At the HISS level, Fe4LaCa3C4 in I4mm shows a volume per atom of 16.4 Å3/atom.
At the AM05 level, Al7Ag in P4/mmm shows a volume per atom of 16.2 Å3/atom.
According to DFT (r2SCAN), Sc2AgGa in Fm-3m has a volume per atom of 19.4 Å3/atom.
At the rev-vdW-DF2 level, Ca2RhSi in Amm2 shows a volume per atom of 23.9 Å3/atom.
According to optB88-vdW, TlCs3F4 in R3m (under biaxial strain of +1% in the (0001) plane) has a volume per atom of 25.2 Å3/atom.
According to hybrid DFT (HSE06), InGe in P4/mmm has a volume per atom of 22.4 Å3/atom.
At the DFT (r2SCAN) level, GaHg2AgSe4 in I-42m shows a volume per atom of 27.2 Å3/atom.
According to HSE12, GaAu2AlBa in I-4m2 has a volume per atom of 23.4 Å3/atom.
At the hybrid DFT (HSE06) level, FeCaC in P4/nmm shows a volume per atom of 16.1 Å3/atom.
As measured, GeTe (Fm-3m) has a volume of 26.81 Å³/atom (diffraction). According to DFT (r2SCAN), rhombohedral germanium telluride has a volume per atom of 28.0 Å3/atom.
According to DFT-PBEsol, Ga2Ba in Fd-3m has a volume per atom of 23.7 Å3/atom.
According to DFT (r2SCAN), CaCsBN2 in I-4m2 has a volume per atom of 24.9 Å3/atom.
According to DFT (r2SCAN), SnLu2MgO6 in R-3 has a volume per atom of 12.4 Å3/atom.
At the vdW-DF-cx level, Al2In2PAs3 in Cm shows a volume per atom of 24.9 Å3/atom.
At the DFT (LDA) level, CaAgIn in I4/mmm shows a volume per atom of 24.4 Å3/atom.
According to DFT-PBEsol, Sn2RbCsO3 in R-3m (under biaxial strain of -0.8% in the (10-10) plane) has a volume per atom of 24.1 Å3/atom.
According to DFT (LDA), Zn3HgSTe3 in P3m1 has a volume per atom of 27.0 Å3/atom.
At the DFT (r2SCAN) level, Bi3InSb4O12 in P1 shows a volume per atom of 17.4 Å3/atom.
According to hybrid DFT (HSE06), BiLuYO2 in I4mm has a volume per atom of 19.7 Å3/atom.
At the DFT (r2SCAN) level, InLaOSe2 in P4/nmm shows a volume per atom of 23.1 Å3/atom.
According to SCAN+rVV10, Zr3N2 in R-3m (pressure: 4.5 GPa) has a volume per atom of 14.2 Å3/atom.
According to MS-PBEl, SnAlW3Nb3 in R3 has a volume per atom of 16.8 Å3/atom.
At the optB86b-vdW level, beryllium telluride in P-3m1 shows a volume per atom of 23.4 Å3/atom.
At the PET-OMat-S (machine-learned potential) level, AgIn3As2Te2 in P-4m2 shows a volume per atom of 32.2 Å3/atom.
According to optB88-vdW, Co2TaB4 in Immm has a volume per atom of 8.5 Å3/atom.
According to DFT-PBEsol, TiSiC2 in P-4m2 (pressure: 1.5 GPa) has a volume per atom of 11.5 Å3/atom.
According to MS0, AlIn2NSb2 in P3m1 has a volume per atom of 25.9 Å3/atom.
According to DFT (LDA), ZnLiRbF6 in P312 has a volume per atom of 13.8 Å3/atom.
At the hybrid DFT (HSE06) level, IrBaAsO6 in P312 shows a volume per atom of 14.3 Å3/atom.
When NaS (R-3m) is measured, the volume is 26.23 Å³/atom (diffraction). At the DFT-PBEsol level, NaS in P-1 shows a volume per atom of 23.8 Å3/atom.
According to DFT-PBEsol, Ba4N2ClI in R-3m has a volume per atom of 28.6 Å3/atom.
According to DFT-PBEsol, AlIn4AuTe8 in P-42m has a volume per atom of 33.4 Å3/atom.